- FeBi2Se4, sheet, +3% biaxial strain in its plane: PBE magnetic moment per atom 0.00 μB/atom
- monoclinic FeLiS2 (C2/m), under biaxial strain of +3% in the (001) plane, other dimensions fixed: PBEsol largest single-site spin moment (m_max) 0.977 Bohr magnetons, half-trace of the in-plane stress tensor (compression negative) 6.674 GPa
- monoclinic ordered Sn0.5Si0.5O2 (C2), uniaxially strained by +2% along [001]: PBEsol electron effective mass 0.65 mₑ
- rhombohedral Fe2BiTiO6 (R3), under an applied pressure of 3 GPa: LAK magnetic moment per atom 0.00 μB/atom
- monoclinic ordered Ge0.5Sn0.5O2 (P21/c), under biaxial strain of +1.6% in the (001) plane, other dimensions fixed: PET-MAD-S 1.6 (machine-learned potential) frequency of the lowest Γ-point optical mode (negative values denote imaginary frequencies) 137.7 cm⁻¹
- trigonal sulfur (S) (P3221): PBE+D4 atomic volume 23.6 Å3/atom [experiment: S (Fddd): volume = 25.52 Å³/atom (diffraction)]
- Ca2CrReO6 (Fm-3m): revTPSS (remark: doubtful: it includes the strain energy of another functional's geometry) E_form -2.23 eV per atom
- monoclinic In3PAsSb (Cm): PBE lattice parameter a 14.65 Å, unit cell dimension b 4.429 Å, lattice constant c 12.50 Å, mass per unit volume 5.169 g cm⁻³, ⟨dNN⟩ 2.661 Å, β (conventional cell) 115.1 deg
- triclinic Fe2BaP2O8 (P-1), uniaxially strained by +2.4% along [010]: PBE atomic volume 12.7 Å3/atom
- rhombohedral B2PSb (R3m): PBEsol atomic volume 14.7 Å3/atom
- tetragonal SnBaO2 (P4mm): PBEsol atomic volume 17.9 Å3/atom
- fcc iron (Fm-3m): PBE (remark: not the ground state; doubtful) near-Fermi-level density of states (DOS, window half-width ≈ 0.2 eV) 1.474 states/eV per atom, C11 341.9 GPa, C12 153.0 GPa, Poisson's ratio (Voigt–Reuss–Hill average) 0.230, longitudinal acoustic velocity (polycrystalline average) 6.830 km s⁻¹ [experiment: C11 = 154 GPa (γ (fcc), single crystal, 1428 K, adiabatic, approximate), C12 = 122 GPa (fcc, 1428 K); Fe (Im-3m): longitudinal speed of sound = 5950 m/s, or 5.95 km/s (293 K); Fe (α): Poisson's ratio = 0.29 (298 K, isotropic solid)]
- tetragonal GST124 (GeSb2Te4) (I-4m2): CHGNet 0.3.0 (machine-learned potential) atomic volume 32.4 Å3/atom
- tetragonal NiCoHfSi2 (I-4m2): vdW-DF-cx near-Fermi-level density of states (DOS, window half-width ≈ 0.2 eV) 0.745 states/eV per atom
- tetragonal SRO (I4/mcm), uniaxially strained by +3% along [001]: LDA magnetic moment per atom 0.28 μB/atom [experiment: unstrained SrRuO3 (Pnma): saturation moment per atom = 0.32 μB]
- high quartz (silica), -2.4% equibiaxial strain in (10-10): optB88-vdW theoretical minimum direct band gap 5.936 eV [experiment: unstrained SiO2 (P42/mnm): optical gap = 8.75 eV (single crystal, 290 K, optical absorption threshold)]
- orthorhombic ordered Sr5Ge1.5Si1.5 (F222): PET-OMAD-S (machine-learned potential) (remark: without LO-TO splitting) highest optical phonon frequency at Γ 348 cm⁻¹
- IrAuZn2Ge2 (R3m): PBE atomic volume 18.7 Å3/atom
- orthorhombic GeSi2O6 (C222), uniaxially strained by -2.25% along [001]: rigid-ion Morse (force field) strain energy 1.996 meV per atom, axial stress under uniaxial loading (tensile positive) -1.841 GPa
- tetragonal Ti2ZrNbO8 (I-4m2): PBEsol near-Fermi-level density of states (DOS, window half-width ≈ 0.4 eV) 0.254 states/eV per atom, spin polarization near the Fermi level 24.42 %, largest single-site spin moment (m_max) 0.446 Bohr magnetons
- trigonal Al3SbPAs (P3m1): PET-OMAD-S+D3(BJ) (machine-learned potential) C44 29.90 GPa, Poisson's ratio (Voigt–Reuss–Hill average) 0.298, empirical Vickers hardness estimate 4.866 GPa, longitudinal acoustic velocity (polycrystalline average) 5.523 km s⁻¹, polycrystalline transverse sound velocity 2.960 km s⁻¹, Debye temperature (elastic) 345.0 K
- Ga2BP3 (Imm2): PET-MAD-S 1.6 (machine-learned potential) frequency of the lowest Γ-point optical mode (negative values denote imaginary frequencies) 114.6 cm⁻¹
- YGaP2 (P-4m2): PBE (remark: without LO-TO splitting) highest optical phonon frequency at Γ 325 cm⁻¹
- rhombohedral AlBiO3 (R3c): PBE theoretical minimum direct band gap 2.949 eV
- cubic TiPbBa2O6 (Fm-3m): PBE hole eff. mass (directional harmonic avg.) 1.151 mₑ
- trigonal SnSi5C6 (P3m1), under an applied pressure of 3 GPa: r2SCAN hole eff. mass (directional harmonic avg.) 0.606 mₑ
- Ti2CN (P4/mmm), +1% uniaxial strain along [100]: r2SCAN density of states at the Fermi energy 0.307 states/eV per atom, Fermi-surface average of vF 6.238 10⁵ m/s, strain energy 1.530 meV per atom, axial stress under uniaxial loading (tensile positive) 4.947 GPa
- ThPt2Si2 (P4/nmm), -1% biaxial strain in the (001) plane: SCAN near-Fermi-level density of states (DOS, window half-width ≈ 0.2 eV) 0.322 states/eV per atom
- trigonal ordered GaP0.5As0.5 (P3m1), sheared by +3% between the [11-20] and [1-100] axes: PET-OMat-S+D3(BJ) (machine-learned potential) (remark: without LO-TO splitting) highest optical phonon frequency at Γ 347 cm⁻¹
- trigonal NbTiBa2S6 (P-3m1): CHGNet 0.3.0 (machine-learned potential) atomic volume 23.7 Å3/atom
- V2MoS6 (P42/mnm): r2SCAN (remark: doubtful: it includes the strain energy of another functional's geometry) E_form -0.78 eV per atom
- HfC (P63mc): PET-MAD-S 1.6 (machine-learned potential) (remark: doubtful: the cell is unstable against strain in DFT) shear modulus (VRH average) 47.55 GPa, Young's modulus E in the Hill approximation 129.4 GPa, C11 245.5 GPa, C12 222.1 GPa, C13 64.40 GPa, C33 237.0 GPa [experiment: HfC (Fm-3m): shear modulus = 193 GPa (polycrystal, 298 K, C/Hf 0.967, adjusted to zero porosity), Young's modulus = 460 GPa]